Formula  Space group  Case  Theory  Remark  Result  lab value
triclinic CoY6Br10  P-1, no. 2  under uniaxial strain of -1% in the [100] direction  PBEsol  -  unit-cell parameter a 7.088 Å  -
CsCl-type InPd  -  under uniaxial strain of -1% in the [001] direction  PBEsol  without LO-TO splitting  highest-frequency Γ mode without LO–TO splitting 146 cm^-1  -
cubic IrPd3  Pm-3m, no. 221  -  PBEsol  -  lowest zone-centre optic mode frequency (negative when imaginary) 142.6 cm^-1  -
monoclinic Al2Ga2InYP6  Cm, no. 8  -  MACE-MPA-0 (machine-learned potential)  -  average volume per atom 23.1 Å3/atom  -
hexagonal NbYN2S  P-6m2, no. 187  under uniaxial strain of +0.5% in the [0001] direction  PBE  -  calculated E_gap 0.16 eV  -
Cd4SSe3  Cm  -  PBEsol  -  average volume per atom 27.4 Å3/atom  -
rhombohedral Fe2BiLaO6  R3, no. 146  -  PW91  doubtful: it includes the strain energy of another functional's geometry  E_form -1.78 eV per atom  -
hexagonal CoSe  P63/mmc, no. 194  at a pressure of 2 GPa  r2SCAN  -  average volume per atom 14.2 Å3/atom  CoSe (P63/mmc) at ambient pressure: volume 15.12 Å³/atom (diffraction)
AlGaIn2Se6  -  2D slab, under an in-plane biaxial strain of +1.5%  HSE06  -  calculated E_gap 1.96 eV  -
tetragonal NbTi4N5  I4/m, no. 87  biaxially strained by -1.5% in the (001) plane  r2SCAN  -  ΔE vs. the undeformed cell 10.51 meV/atom; mean in-plane stress σ∥ (positive = tensile) -11.61 GPa  -
rhombohedral AuSbSSe  R3m, no. 160  -  PBE+D3  -  average volume per atom 28.4 Å3/atom  -
trigonal Pb5SnC4Ge2  P3m1, no. 156  at a pressure of 0.5 GPa  PBEsol  -  unit-cell parameter a 3.642 Å; c 22.16 Å; density ρ 8.797 g/cm^3; average nearest-neighbor distance ⟨dNN⟩ 2.397 Å; minimum distance from Ge to its nearest neighbors 2.790 Å; maximum first-shell Ge–neighbour separation r_max 3.107 Å  -
trigonal SnSi2Ge3  P3m1, no. 156  +1% strain along [0001], no Poisson relaxation  LDA  without LO-TO splitting  highest-frequency Γ mode without LO–TO splitting 388 cm^-1  -
MgSiCSe  R3m  -  MACE-MPA-0 (machine-learned potential)  -  average volume per atom 18.8 Å3/atom  -
hexagonal Bi5Hf3La  P-62m, no. 189  at a pressure of 4.5 GPa  PBE  -  unit-cell parameter a 9.473 Å; c 4.245 Å; density ρ 8.654 g/cm^3; average nearest-neighbor distance ⟨dNN⟩ 2.817 Å; minimum distance from Hf to its nearest neighbors 2.765 Å; maximum first-shell Hf–neighbour separation r_max 2.806 Å  -
monoclinic CdLiN  P21/c, no. 14  -  SevenNet-l3i5+D3(BJ) (machine-learned potential)  -  Voigt–Reuss–Hill shear modulus 21.39 GPa; E_Hill 57.28 GPa; largest normal-mode wavenumber at the simulation cell's Brillouin-zone center 522.8 cm^-1; Poisson's ratio (Voigt–Reuss–Hill average) 0.339; longitudinal sound speed in the polycrystalline material 3.996 km/s; polycrystalline transverse sound velocity 1.971 km/s  -